Q: What does DFT-PBEsol give for zinc-blende CdTe (F-43m) (-1% uniaxial strain along [111])?
A: The directionally averaged hole effective mass (harmonic mean) is 0.140 m₀, the E_strained − E_unstrained is 0.641 meV/atom and the stress along the uniaxial loading direction (positive for tension) is -0.502 GPa.
Experimentally, unstrained CdTe (zincblende, F-43m) has a hole mass of 0.75 m_e.

Task: estimate the PBE+D3(BJ) result for NaInO2 (sodium indium oxide) (R-3m, #166) (uniaxially strained by -2.25% along [0001], zero transverse strain) (remark: doubtful).
Answer: directionally averaged hole effective mass (harmonic mean) 1.481 m₀

Task: estimate the DFT-r2SCAN result for rock-salt CaTe (Fm-3m).
Answer: directionally averaged hole effective mass (harmonic mean) 0.355 m₀

Q: What does DFT-r2SCAN give for HfGeO4 (I41md)?
A: The directionally averaged hole effective mass (harmonic mean) is 1.717 m₀.

Q: What does PBE+D3(BJ) give for AlN (aluminum nitride) (uniaxial [11-20] strain of +2%)?
A: The directionally averaged hole effective mass (harmonic mean) is 0.660 m₀.

Q: What does DFT-PBEsol give for cubic SrF2 (Fm-3m) (+1.5% biaxial strain in the (110) plane) (remark: doubtful)?
A: The directionally averaged hole effective mass (harmonic mean) is 2.142 m₀.

Task: estimate the revPBE result for α-NaFeO2-type KBiS2 (remark: doubtful).
Answer: directionally averaged hole effective mass (harmonic mean) 1.715 m₀

Q: What does rev-vdW-DF2 give for K2PdF4 (potassium palladium fluoride) (P4/mmm, #123) (remark: doubtful)?
A: The directionally averaged hole effective mass (harmonic mean) is 1.519 m₀.

Task: estimate the DFT-r2SCAN result for ScGaN2 (P3m1).
Answer: directionally averaged hole effective mass (harmonic mean) 0.727 m₀

Q: What does DFT (LDA) give for Ga2AlP2Sb (I-4m2, #119)?
A: The directionally averaged hole effective mass (harmonic mean) is 0.164 m₀.

Task: estimate the DFT-PBEsol result for hexagonal La2O2S (P-3m1, #164) ((0001) in-plane biaxial strain of +4.5%) (remark: doubtful).
Answer: directionally averaged hole effective mass (harmonic mean) 1.798 m₀

Task: estimate the AM05 result for BAlP2 (P-4m2, #115).
Answer: directionally averaged hole effective mass (harmonic mean) 0.351 m₀

Q: What does DFT-r2SCAN give for ordered Ga0.5Al0.5N (R3m, #160) ((0001) in-plane biaxial strain of +1.6%)?
A: The directionally averaged hole effective mass (harmonic mean) is 0.500 m₀, the E_strained − E_unstrained is 8.181 meV/atom and the half-trace of the in-plane stress tensor (compression negative) is 7.514 GPa.

Q: What does DFT-PBEsol give for alpha-GeTe ((0001) in-plane biaxial strain of +2%)?
A: The directionally averaged hole effective mass (harmonic mean) is 0.073 m₀, the Hill shear modulus is 22.91 GPa, the VRH Young's modulus is 57.73 GPa, the second-order elastic constant C11 is 95.88 GPa and the second-order elastic constant C12 is 14.73 GPa.
As measured, GeTe (R3m) has a hole mass of 0.3 m_e (2e+20 carriers per cm³, density-of-states). As measured, unstrained GeTe (R3m) has a shear modulus of 20 GPa (resonant ultrasound spectroscopy at room temperature). As measured, unstrained GeTe (rhombohedral, R3m) has a Young's modulus of 58.5 GPa (ceramic, 300 K, derived from ultrasonic sound velocities).

Task: estimate the DFT-PBEsol result for wurtzite ZnTe (P63mc) (at 1.5 GPa).
Answer: directionally averaged hole effective mass (harmonic mean) 0.234 m₀
As measured, ZnTe (phase not stated) at ambient pressure has a hole mass of 0.6 m_e (directional geometric average mass).

Q: What does DFT (LDA) give for antifluorite Li2O?
A: The directionally averaged hole effective mass (harmonic mean) is 1.332 m₀.

Task: estimate the LAK result for Al3AsSb2 (P3m1, #156) (uniaxial [0001] strain of +1.5%).
Answer: directionally averaged hole effective mass (harmonic mean) 0.216 m₀, E_strained − E_unstrained 2.187 meV/atom and stress along the uniaxial loading direction (positive for tension) 1.657 GPa

Q: What does DFT-r2SCAN give for rock-salt PbSe ((001) in-plane biaxial strain of +2.25%)?
A: The directionally averaged hole effective mass (harmonic mean) is 0.147 m₀, the E_strained − E_unstrained is 11.42 meV/atom and the half-trace of the in-plane stress tensor (compression negative) is 2.698 GPa.
In experiments on unstrained PbSe (Fm-3m), the hole mass is 0.34 m_e (300 K).

Task: estimate the DFT (LDA) result for GaAl2N3 (gallium aluminum nitride) (I4/mmm, #139) ((100) in-plane biaxial strain of -0.75%).
Answer: directionally averaged hole effective mass (harmonic mean) 0.707 m₀, E_strained − E_unstrained 1.988 meV/atom and half-trace of the in-plane stress tensor (compression negative) -5.066 GPa

Task: estimate the DFT-r2SCAN result for B2NP (P-4m2) (-1.5% biaxial strain in the (001) plane, other dimensions held).
Answer: directionally averaged hole effective mass (harmonic mean) 0.296 m₀, E_strained − E_unstrained 7.673 meV/atom and half-trace of the in-plane stress tensor (compression negative) -9.377 GPa

Q: What does DFT-PBEsol give for Sc2GaN3 (scandium gallium nitride) (I4/mmm, #139) (uniaxial [001] strain of -3%)?
A: The directionally averaged hole effective mass (harmonic mean) is 0.360 m₀, the Hill shear modulus is 147.2 GPa, the VRH Young's modulus is 360.9 GPa, the second-order elastic constant C11 is 393.3 GPa and the second-order elastic constant C12 is 62.06 GPa.

Task: estimate the DFT-PBE result for zinc-blende CdSe.
Answer: directionally averaged hole effective mass (harmonic mean) 0.134 m₀, Hill shear modulus 15.00 GPa, VRH Young's modulus 40.51 GPa, second-order elastic constant C11 56.62 GPa and second-order elastic constant C12 39.24 GPa
When CdSe (F-43m) is measured, the Young's modulus is 53 GPa (film, on GaSb (211)B substrate, nanoindentation). When CdSe (P63mc) is measured, the hole mass is 0.6 m_e (density-of-states) and the shear modulus is 15.29 GPa (polycrystal, 295 K, from pulse-echo speeds of sound).

Q: What does r2SCAN+rVV10 give for HAlO2 (Pmn21, #31) ((001) in-plane biaxial strain of +3%) (remark: doubtful)?
A: The directionally averaged hole effective mass (harmonic mean) is 1.863 m₀.

Task: estimate the PBE+D3(BJ) result for ordered Ga0.25Al0.75As (P-4m2, #115).
Answer: directionally averaged hole effective mass (harmonic mean) 0.201 m₀

Q: What does DFT-r2SCAN give for cubic BAs (F-43m)?
A: The directionally averaged hole effective mass (harmonic mean) is 0.217 m₀.

Q: What does WC give for Rb2Te (Fm-3m) (on the lattice of Rb2Se) (remark: doubtful)?
A: The directionally averaged hole effective mass (harmonic mean) is 1.701 m₀.

Task: estimate the DFT-PBE result for HgF2 (mercury fluoride) (Fm-3m, #225) (under 6 GPa pressure).
Answer: directionally averaged hole effective mass (harmonic mean) 2.428 m₀

Q: What does DFT-PBEsol give for Li3AgBr4 (lithium silver bromide) (Pm-3m, #221) (remark: doubtful)?
A: The directionally averaged hole effective mass (harmonic mean) is 0.440 m₀ and the Γ-point frequency of the computational cell's topmost phonon branch is 174.2 1/cm.

Q: What does DFT (LDA) give for TiOS (P213, #198) (in the unit cell of ZrOS)?
A: The directionally averaged hole effective mass (harmonic mean) is 0.714 m₀.

Task: estimate the DFT-PBEsol result for antifluorite Li2Se (Fm-3m).
Answer: directionally averaged hole effective mass (harmonic mean) 0.558 m₀, Hill shear modulus 27.11 GPa, VRH Young's modulus 64.86 GPa, second-order elastic constant C11 68.92 GPa and second-order elastic constant C12 18.92 GPa

Q: What does AM05 give for WZ InP?
A: The directionally averaged hole effective mass (harmonic mean) is 0.151 m₀.
Measurements on InP (P63mc) find a hole mass of 0.81 m_e (nanostructure, along c, magneto-photoluminescence up to 29 T).

Task: estimate the DFT (LDA) result for BaSrMo2O8 (barium strontium molybdenum oxide) (I-4, #82) (remark: doubtful).
Answer: directionally averaged hole effective mass (harmonic mean) 2.481 m₀